DFT results

CsTi2Sb2H in P4/mmm by DFT-PBEsol => e-ph-limited resistivity at 300 K, minimised over current direction 18.36 micro-ohm cm, ratio of the resistivity along the least conductive direction to that along the most conductive 27.99, ρph(77 K) from Ziman's resistivity formula 4.27 micro-ohm cm, phonon-limited TCR at 300 K 0.37 % per K, electron mean free time in the Drude model at 300 K 13.7 fs, Drude plasma frequency ωp from PBEsol 3.63 eV
RbSn2IBr4 in No. 140 by r2SCAN+rVV10 => formation energy per atom -1.1 eV atom⁻¹
ThRuC in No. 131 by the learned potential PET-MAD, at its own relaxed structure and not DFT's => equilibrium volume predicted by a machine-learned interatomic potential 17.58 Å3/atom, MLFF-predicted E_form after MLFF relaxation -0.314 eV atom⁻¹, formation energy with respect to competing phases, with relaxations and energies from the same ML interatomic potential 134 meV atom⁻¹
ZrTe2 in P63mc by r2SCAN+D4 => net spin moment 0.0 μB per atom
Pd2P3S in No. 2 by DFT-r2SCAN => ρ 5.38 g/cc, cohesive energy 4.03 eV atom⁻¹
ThRhPd2 in P4/mmm by DFT-PBEsol => bulk resistivity at room temperature 10 micro-ohm cm
Ba4(O2)Br6 in No. 186 by an optimally tuned hybrid (PBE-based, with a spin-orbit correction) => calculated Eg^dir − Eg (optimally tuned hybrid) 0.00 eV
monoclinic aluminum niobate by DFT-r2SCAN => εs 12 [experiment: static permittivity = 12 (ceramic, at microwave frequency)]
Ca2PtBi in No. 123 by DFT-PBE => net spin moment 0.0 μB per atom
KNa2 in Imma by DFT-r2SCAN => formation energy per atom 0.0 eV atom⁻¹ [experiment: KNa2 (C14 (MgZn2 type), P63/mmc): formation enthalpy = -1.82 kJ/mol, or -0.00629 eV/atom]
CaMgSn2O6 in No. 146, temperature: 300, carriers: electrons, doping: 19 by DFT-r2SCAN => n-type power factor anisotropy at 300 K (AMSET, best-axis peak over worst-axis value at the same doping) 1.2, zT_max (n-type, 300 K, assumed κ_lat) 0.10, electron deformation potential 4.5 eV, electronic contribution to the dielectric constant as entered in AMSET 3.6, zero-frequency dielectric constant ε(0) given to AMSET 10.3, effective polar-optical-phonon (POP) energy 71 meV
hafnium nitride in No. 194 by r2SCAN+rVV10 => formation energy per atom -1.6 eV atom⁻¹ [experiment: HfN (NaCl type, Fm-3m): formation enthalpy = -369.4 kJ/mol]
Cs3LaF6 in No. 148 by DFT-r2SCAN => net spin moment 0.0 μB per atom
calcium hydride bromide in No. 129 by HSE06+D3 => net spin moment 0.0 μB per atom
NaLi3Au2In2 in No. 115 by DFT-PBEsol => volume per atom 18 Å3/atom
LaScO2S in Amm2 by DFT-r2SCAN => ρ 4.77 g/cc
TaBe2B2 in No. 139 by DFT-r2SCAN => ρ 8.53 g/cc, decomposition energy (negative if stable) 51 meV atom⁻¹, cohesive energy 5.98 eV atom⁻¹, density of states at the Fermi level 0.28 per eV per atom
Na2HgSnTe4 in No. 121 by r2SCAN+rVV10 => formation energy per atom -0.5 eV atom⁻¹
BaAu2H4 in No. 191 by DFT-r2SCAN => volume per atom 15 Å3/atom
W2Te3O15 in No. 167 by DFT-r2SCAN => net spin moment 0.0 μB per atom
ZnBe2N2 in No. 139, temperature: 300 by Boltzmann equation in r2SCAN => average lattice thermal conductivity at 300 K from the Boltzmann transport equation with r2SCAN 65.06 W/(m K)
delta-tantalum oxynitride by r2SCAN+rVV10 => formation energy per atom -2.1 eV atom⁻¹
InTe in P63/mmc by vdW-DF3-opt2 => formation energy per atom -0.3 eV atom⁻¹ [experiment: InTe (I4/mcm): formation enthalpy = -71.2 kJ/mol (298.15 K, direct synthesis in a calorimetric bomb)]
LiTiIr2 in Cmcm by DFT-r2SCAN => net spin moment 0.0 μB per atom